DFT results

Task: estimate the GW (G₀W₀@PBE) result for 4H-SiC ((0001) in-plane biaxial strain of -0.8%).
Answer: computed electronic band gap 3.01 eV
Experiment gives unstrained SiC (4H polytype, P63mc) a band gap of 3.26 eV.

Q: What does r2SCAN0 give for tetragonal BaSrTiSnO6 (I-4, #82)?
A: The computed electronic band gap is 5.28 eV.